Calculated properties

At the r2SCAN meta-GGA level, half-Heusler MgCuSn shows an energy of the top of the occupied d states of -2.80 eV.

At the r2SCAN meta-GGA level, AgMgO2 in I4/mcm shows a theoretical density of 5.64 g/cm3, an E_hull (compound itself excluded from the hull) of 148 meV atom⁻¹ and an energy of cohesion of 3.98 eV/atom.

At the r2SCAN+U level, CaCeMoO6 in P-1 (no spin) shows a calculated E_g of 2.10 eV.

At the r2SCANh level, Ra2SiS4 in Pnma shows an E_form of -1.82 eV/atom.

At the r2SCAN+U level, Na4Mn2(P2O7)F6 in P2/c shows a theoretical density of 3.20 g/cm3 and an E_hull (compound itself excluded from the hull) of -11 meV atom⁻¹.

According to r2SCAN+rVV10, BiIrSe in Pmn21 has a net spin moment of 0.00 μB per atom.

In the lab, MnO2 (P42/mnm) shows a volume of 9.30 Å³/atom (diffraction). At the r2SCAN+U level, MnO2 in I41/amd shows a volume per atom of 10.2 Å^3/atom.

According to r2SCAN meta-GGA, BaMn(CO3)2 in R-3m has a theoretical density of 4.06 g/cm3, an E_hull (compound itself excluded from the hull) of 15 meV atom⁻¹ and an energy of cohesion of 5.83 eV/atom.

At the r2SCAN+U level, RbInCrF4 in Cccm shows a theoretical density of 3.79 g/cm3 and an E_hull (compound itself excluded from the hull) of 227 meV atom⁻¹.

At the r2SCAN+rVV10 level, Rb2ZnGeSe4 in I-42m shows a volume per atom of 27.5 Å^3/atom.

At the r2SCAN meta-GGA level, Li2Mn3CuP3 in P4/nmm shows a volume per atom of 15.7 Å^3/atom.

At the r2SCAN+U level, LiNiF4 in Cmc21 shows a net spin moment of 0.00 μB per atom.

At the HSE06 hybrid DFT level, TlOCl in Pmmn shows a calculated minimum vertical gap between the valence and conduction bands of 2.22 eV.

According to r2SCAN meta-GGA, LaIr3Si2 in Imma (spin polarisation off) has a rigidity modulus of 109 GPa and a Young's modulus of 279 GPa.

According to GGA-PBE, RbGd3Cu2O6 in R-3m has an E_form of -2.42 eV/atom.

At the GGA-PBE level, Mg3Mn5O12 in P1 shows a net spin moment of 0.00 μB per atom.

According to r2SCAN+rVV10, CsMnSb2 in I4/mmm has a net spin moment of 0.00 μB per atom.

According to r2SCAN+rVV10, double perovskite Sr2CoNbO6 in Fm-3m has a net spin moment of 0.00 μB per atom.

In experiments on U3Si (phase not stated), the band gap is 0 eV (metallic, no gap). According to GGA-PBE, U3Si in Fm-3m has a calculated E_g of 0.00 eV.

According to GGA-PBE, RbGaS2 in C2/c has a volume per atom of 30.7 Å^3/atom.

According to GGA-PBE, RbGd2F7 in C2/m has a site magnetic moment (max.) of 6.84 μ_B, a μ_0M_s of 1.04 T and an energy of the lowest non-ferromagnetic order relative to the ferromagnetic state of 0.0 meV per magnetic atom.

At the r2SCAN meta-GGA level, AgAuF6 in R-3 shows a net spin moment of 0.00 μB per atom.

At the r2SCAN meta-GGA level, K2AgCrTe2 in Pccm shows an E_form of -0.68 eV/atom.

According to r2SCAN+U+rVV10, Fe3(HPO4)2(OH)5·2H2O in P1 has a theoretical density of 3.01 g/cm3 and an E_hull (compound itself excluded from the hull) of 32 meV atom⁻¹.

Experiment gives Si (diamond cubic, Fd-3m) a band gap of 1.1 eV. At the r2SCAN meta-GGA level, Si in I41/a shows a calculated E_g of 0.00 eV.

When CaMoO4 (I41/a) is measured, the shear modulus is 40 GPa and the Young's modulus is 103 GPa. At the r2SCAN meta-GGA level, scheelite-type CaMoO4 in I41/a shows a rigidity modulus of 40.8 GPa and a Young's modulus of 105 GPa.

At the r2SCAN meta-GGA level, Fe2Sc3Ga3S12 in P63 shows a volume per atom of 21.6 Å^3/atom.

According to r2SCAN meta-GGA, LaCr2SiN in Cmcm has a net spin moment of 0.00 μB per atom.

According to r2SCAN meta-GGA, KPd3 in Pm-3m has a volume per atom of 18.0 Å^3/atom.

At the r2SCAN+rVV10 level, KNa5O3 in R-3m shows an incompressibility of 22 GPa.

According to r2SCAN+U, SrNdFeO4 in Cmcm has a theoretical density of 6.26 g/cm3 and an E_hull (compound itself excluded from the hull) of 18 meV atom⁻¹.

At the r2SCAN meta-GGA level, Ho3Mg3CuGa2 in P-62m (element: H) shows an average binding energy per inserted H atom of 0.47 eV.